- RbTlCdSe2 in C2/m, Pb-for-Tl substitution, 16.7% Pb: SCAN+rVV10 calculated widest gap near the Fermi level 1.188 eV, calculated gap between filled and empty levels 0.000 eV
- Hf$_{2}$Se$_{6}$Sn, neutral Se monovacancy in a sheet, 36-atom cell: HSE06 hybrid DFT calculated widest gap near the Fermi level 1.073 eV, calculated gap between filled and empty levels 1.073 eV
- H6CdI2C2N2O2 in P-1: DD-r2SCANH calculated widest gap near the Fermi level 5.330 eV, calculated gap between filled and empty levels 5.330 eV
- orthorhombic Al$_{4}$As$_{4}$GaSb in F222, No. 22: r2SCAN meta-GGA calculated widest gap near the Fermi level 1.277 eV, calculated gap between filled and empty levels 1.277 eV
- hexagonal InLa$_{3}$NiS$_{7}$ in P6$_{3}$, No. 173: HSE06 hybrid DFT (remark: not the ground state) calculated widest gap near the Fermi level 2.668 eV, calculated gap between filled and empty levels 2.668 eV, largest spin moment on one atom 1.516 μB
- Pb3CdSn2Se6 in P1: HSE06 hybrid DFT calculated widest gap near the Fermi level 0.763 eV, calculated gap between filled and empty levels 0.763 eV
- triclinic Ge$_{4}$Se$_{3}$SnTe$_{2}$ in P1, No. 1: HSE06 hybrid DFT calculated widest gap near the Fermi level 0.466 eV, calculated gap between filled and empty levels 0.466 eV
- Na5InO4 in Pmmn: HSE06 hybrid DFT calculated widest gap near the Fermi level 3.318 eV, calculated gap between filled and empty levels 3.318 eV
- InSbSe$_{3}$, 2D sheet: TM calculated widest gap near the Fermi level 0.828 eV, calculated gap between filled and empty levels 0.828 eV
- tetragonal CrH$_{5}$Rb$_{2}$ in P4/mmm, No. 123, Ni incorporated on the Cr sublattice, 1 in 4: PBEsol+SOC (remark: not the ground state) calculated widest gap near the Fermi level 0.989 eV, calculated gap between filled and empty levels 0.989 eV
- triclinic Pb$_{4}$SeTe$_{3}$ in P$\bar{1}$, No. 2, Al incorporated on the Pb sublattice (next to 1 Se and 5 Te), 1 in 16: GGA-PBEsol calculated widest gap near the Fermi level 0.480 eV, calculated gap between filled and empty levels 0.000 eV
- orthorhombic barium metasilicate, S incorporated on the O sublattice (site 2 of 3), 1 in 24: DFT-LDA calculated widest gap near the Fermi level 4.079 eV, calculated gap between filled and empty levels 4.079 eV
- chalcopyrite magnesium silicon phosphide in I$\bar{4}$2d, No. 122, Fe incorporated on the Si sublattice, 1 in 10: M06-2X calculated widest gap near the Fermi level 3.982 eV, calculated gap between filled and empty levels 3.982 eV [experiment: undoped MgSiP2 (chalcopyrite, I-42d): band gap = 2.34 eV (UV-vis-NIR transmittance)]
- monoclinic MoSe$_{3}$Te$_{5}$W$_{3}$ in Cm, No. 8, Cr incorporated on the W sublattice (site 2 of 3), 1 in 6: HSE06 hybrid DFT calculated widest gap near the Fermi level 1.119 eV, calculated gap between filled and empty levels 1.119 eV
- triclinic Cd$_{3}$S$_{5}$Se$_{3}$Zn$_{5}$ in P1, No. 1, neutral Se monovacancy (next to 4 Zn), 32-atom cell: HSE12s calculated widest gap near the Fermi level 2.049 eV, calculated gap between filled and empty levels 2.049 eV
- tetragonal WO3 in P4/ncc, Ir substituting for W, 1 in 8: DD-RSH-CAM calculated widest gap near the Fermi level 1.475 eV, calculated gap between filled and empty levels 1.475 eV, net spin moment of the cell 3 μB, largest spin moment on one atom 1.330 μB [experiment: undoped WO3 (P21/c): band gap = 2.76 eV]